DFT results

Crystal & Space group & Method & Calculated min. direct gap [eV] & measured \\
\hline
Cl1 N1 Zn2 & #33 & DFT (r2SCAN) & 2.62 & band gap 3.21 eV \\
CaSc$_2$Se$_4$ (calcium scandium selenide) & #10 & r²SCAN+rVV10 & 1.01 & - \\